1. Cd2ZnSeTe2 (Imm2), (100)-plane biaxial strain: +2%: GGA-PBE theoretical smallest direct gap 0.268 eV
2. GeCSe4 (Cc), shear strain of +2.25% between the [100] and [010] directions: PBEsol+D3(BJ) theoretical smallest direct gap 1.130 eV
3. GeSnI4, sheet, +1.5% biaxial strain in its plane: PBE+D3(BJ) theoretical smallest direct gap 2.339 eV
4. MgGe3Zn2O6 (P3m1): GGA-PBEsol theoretical smallest direct gap 0.747 eV
5. cubic KCdF3: GW (G₀W₀@PBE) theoretical smallest direct gap 8.075 eV
6. CdAlGaS4 (I-4), -2% biaxial strain in the (110) plane: GGA-PBE theoretical smallest direct gap 2.420 eV
7. CdSbInS4 (I-4), lattice parameters set to CdSbGaS4 values: GGA-PBEsol theoretical smallest direct gap 1.165 eV
8. 3C-GeC, (001)-plane biaxial strain: -2%: r²SCAN theoretical smallest direct gap 3.995 eV
9. Li4AuCuSb2 (R3m): PBE0 theoretical smallest direct gap 1.216 eV
10. RbK5I6 (C2/m): GGA-PBEsol theoretical smallest direct gap 3.868 eV
11. LaScAl2O6 (P-3m1): DFT-LDA theoretical smallest direct gap 3.789 eV
12. GeSi3O8 (C2), (001)-plane biaxial strain: -1.2%: HSE06@PBE theoretical smallest direct gap 6.856 eV
13. SiO2 (P6222), uniaxial strain ∥ [0001]: -0.5%: PBE+D3(BJ) theoretical smallest direct gap 5.964 eV [observed: unstrained SiO2 (P42/mnm): optical gap 8.75 eV (single crystal, 290 K, optical absorption threshold)]
14. HfSeO, isolated sheet, in-plane strain: +2%, biaxial: rVV10 theoretical smallest direct gap 1.890 eV
15. InGa4AlP6 (Cm): HSE06@PBE theoretical smallest direct gap 2.115 eV
16. SnSiO4 (P-421m): PBE0@PBE theoretical smallest direct gap 4.755 eV
17. Ga5AlN6 (R3): GGA-PBEsol theoretical smallest direct gap 2.233 eV
18. MgHg2S2Se (P3m1): HSEsol theoretical smallest direct gap 0.679 eV
19. anti-CdCl2-type Cs2O, (0001)-plane biaxial strain: -2.25%: RPBE (remark: doubtful: it relaxed to a cell whose proportions differ from the given one's by over 8%) theoretical smallest direct gap 0.696 eV [observed: unstrained Cs2O (R-3m): smallest direct gap 2.2 eV (powder, 4.2 K, optical absorption)]
20. ZrPtS4, isolated sheet, uniaxially strained in-plane by +1%, normal to a shortest lattice vector: GFN1-xTB (tight binding) theoretical smallest direct gap 0.964 eV
21. ZrSi3O8 (P3): GGA-PBE theoretical smallest direct gap 5.072 eV
22. Sr2ZrTiO6 (Amm2), started as Cm: HSE theoretical smallest direct gap 4.863 eV
23. zincblende CuCl (F-43m): HSE06+D3(BJ) theoretical smallest direct gap 2.340 eV [observed: band gap 3.4 eV (0 K)]
24. In3AlN4 (Pc), (001)-plane biaxial strain: +2%: PBEsol+D3 theoretical smallest direct gap 0.287 eV
25. zircon-type CaCrO4, (001) plane strained biaxially by +1.5%, remaining dimensions unchanged: GGA-PBE theoretical smallest direct gap 2.268 eV
26. ZrSiO4 (P2): HSE theoretical smallest direct gap 6.446 eV
27. 1T-SnSe2: DFT-LDA (remark: doubtful: the gap is so narrow that the bands may be crossed or inverted) theoretical smallest direct gap 0.666 eV [observed: smallest direct gap 1.62 eV (CdI2 type, single crystal, 300 K, forbidden direct transitions, optical absorption edge)]
28. K3Cl2I (P-6m2): GW (G₀W₀@PBE) theoretical smallest direct gap 5.662 eV
29. BaSrHf2O6 (Fm-3m), (001)-plane biaxial strain: -3%: vdW-DF-cx theoretical smallest direct gap 3.545 eV
30. TiSiC2 (P63mc), (0001)-plane biaxial strain: -1%: GW (G₀W₀@PBEsol) theoretical smallest direct gap 1.397 eV
31. Cs2LuAgI6 (Fm-3m), shear strain of +2.25% between the [110] and [001] directions: HSE06@PBE theoretical smallest direct gap 3.231 eV
32. Al4P3As (Amm2), (001)-plane biaxial strain: -1%: HSE06@PBE theoretical smallest direct gap 2.174 eV